Computed values

wittichenite (BiCu3S3) ((100) in-plane biaxial strain of -1.2%) was studied in DFT (PBE), where its maximum distance from S to its first-shell neighbors equals 2.618 angstrom and its out-of-plane strain ε⊥ for the (100) orientation equals 1.138 %.
Within AM05, CsCl-type PdMg (space group Pm-3m) (ε = +3% along [001], all other strain components zero) (remark: without LO-TO splitting) is found to have a highest optical phonon frequency at Γ of 241 1/cm.
SnZrS2Te2 (space group P-6m2) was studied in r2SCAN+rVV10, where its near-Fermi-level density of states (DOS, window half-width ≈ 0.2 eV) equals 0.223 states/eV per atom.
Within PET-OMat-S (machine-learned potential), Pt2Co3Mn3 (space group P-4m2) (+1% [001] uniaxial strain) is found to have a volume of 13 Å³/atom.
LiZnF3 (space group Pm-3m) was studied in DFT-LDA, where its volume equals 9 Å³/atom.
Within DFT (PBE), In4Ag (space group I4/mmm) is found to have a volume of 25 Å³/atom.
Within DFT (PBEsol), Al2O3 (space group R-3) (+1% uniaxial strain along [0001]) is found to have a cell parameter a of 4.810 angstrom, a c-axis length of 13.57 angstrom, a ρ_calc of 3.735 g/cm³, a mean distance to the closest neighbouring atom of 1.856 angstrom, a minimum first-shell distance around O of 1.839 angstrom and a maximum distance from O to its first-shell neighbors of 2.008 angstrom. In the lab, unstrained Al2O3 (phase not stated) shows a density of 3.98 g/cm³ (single crystal, whisker).
GeSi5N8 (space group Pm) (-3.6% biaxial strain in the (001) plane, other dimensions held) was studied in vdW-DF-cx, where its calculated energy gap equals 4.2 eV.
Within r2SCAN meta-GGA, Ti3Nb3Al2C4 (space group P-3m1) (+1% biaxial strain in the (0001) plane) is found to have an out-of-plane strain ε⊥ for the (0001) orientation of -0.588 %.
Within DFT (PBEsol), ZnPb2S2Te (space group I4mm) (under 6 GPa pressure) is found to have a near-Fermi-level density of states (DOS, window half-width ≈ 0.2 eV) of 0.220 states/eV per atom.
CsNa5S6 (space group Amm2) was studied in HSE06@PBE, where its calculated smallest direct gap equals 2.651 eV.
tetragonal bismuthyl bromide (space group P4/nmm) was studied in PBE0@PBE, where its calculated smallest direct gap equals 3.987 eV. In experiments on it, the smallest direct gap is 3.0 eV (293 K, optical absorption).
In5Al2PAs6 (space group Imm2) was studied in PBE0, where its calculated energy gap equals 1.5 eV.
Within DFT (PBEsol), ilmenite CdSnO3 (space group R-3) is found to have an effective mass of electrons of 0.16 m0.
Within r2SCAN meta-GGA, lead zirconium oxide (PbZrO3) (space group Amm2) (-2% [010] uniaxial strain) is found to have a maximum distance from Pb to its first-shell neighbors of 2.650 angstrom and a mean ε_trans of 0.670 %.
Within DFT (PBE), cubic nickel monoxide (under 5 GPa pressure) (remark: doubtful; without LO-TO splitting) is found to have a highest optical phonon frequency at Γ of 358 1/cm. Measurements on NiO (Fm-3m) find a highest zone-centre phonon of 399 cm⁻¹ (at room temperature, by infrared reflectivity, on a single crystal).
α-LiH2N (space group I-4) was studied in r2SCAN+D4, where its volume equals 8 Å³/atom. In experiments on it, the volume is 8.13 Å³/atom (diffraction).
SnSi5C6 (space group P3m1) ((0001) in-plane biaxial strain of -2.4%) was studied in PBE+D3, where its hole effective mass mh* harmonically averaged over directions equals 0.608 m0.
Within HSE06@PBE, a freestanding sheet of tungsten disulphide (WS2) (+1% in-plane biaxial strain) is found to have an E_vac − E_VBM of 5.9 eV.
Within PET-OMat-S (machine-learned potential), Li3Mg3Ag2 (space group Amm2) is found to have a formation energy of -0.2 eV atom⁻¹.
In2Ca3As4 (space group Pnnm) was studied in HSEsol, where its calculated smallest direct gap equals 0.798 eV.
Within optB88-vdW, Cu5Ni5La2 (space group Amm2) (remark: doubtful: it includes the strain energy of another functional's geometry) is found to have a formation energy of -0.3 eV atom⁻¹.
A sheet of ZnGeCl6 was studied in DFT (PBEsol), where its lowest q = 0 optical phonon frequency ν_opt (minus sign if imaginary) equals 90.27 1/cm.
ordered TiPtGe0.5Si0.5 (space group R3m) ((11-20) in-plane biaxial strain of +2%) was studied in PBE0, where its calculated smallest direct gap equals 2.596 eV.
IrCu2Al3 (space group Cmmm) (+3.6% biaxial strain in the (001) plane) was studied in PET-OMAD-S (machine-learned potential), where its volume equals 13 Å³/atom.
LuSmTe2 (space group R-3m) was studied in DFT (PBEsol), where its near-Fermi-level density of states (DOS, window half-width ≈ 0.2 eV) equals 2.195 states/eV per atom, its ⟨vF⟩ equals 1.083 10⁵ m/s, its spin polarization around the Fermi energy equals 82.55 % and its largest local magnetic moment (spin contribution) equals 5.585 μB.
Within r2SCAN meta-GGA, In2BeP2S (space group P-6m2) (in the unit cell of BeLu2P2S) (remark: doubtful: the gap is so narrow that the bands may be inverted) is found to have a hole effective mass mh* harmonically averaged over directions of 0.381 m0.
ordered Sc0.5In0.5N (space group R-3m) was studied in DFT (PBE), where its formation energy equals -0.8 eV atom⁻¹.
ordered Cs0.5Rb0.5W2S6 (space group F-43m) was studied in DFT-LDA, where its near-Fermi-level density of states (DOS, window half-width ≈ 0.4 eV) equals 0.490 states/eV per atom.
barium titanium oxide (BaTiO3) (space group Amm2) was studied in DFT (PBEsol), where its cell parameter a equals 3.961 angstrom, its unit-cell edge length b equals 5.684 angstrom, its c-axis length equals 5.707 angstrom, its ρ_calc equals 6.028 g/cm³, its mean distance to the closest neighbouring atom equals 2.071 angstrom and its minimum first-shell distance around O equals 1.867 angstrom. In experiments on it, a = 3.99, b = 5.669, c = 5.682 Å (diffraction, on the paper's own axes). In experiments on BaTiO3 (P4mm), the density is 6.017 g/cm³.
Bi2V4O9 (space group Pbam) was studied in PBE+U, where its net magnetization equals 0.5 μB/atom.
Within PET-OMAD-S (machine-learned potential), GeSi2N4 (space group Cc) ((010) in-plane biaxial strain of +1%) is found to have a volume of 10 Å³/atom.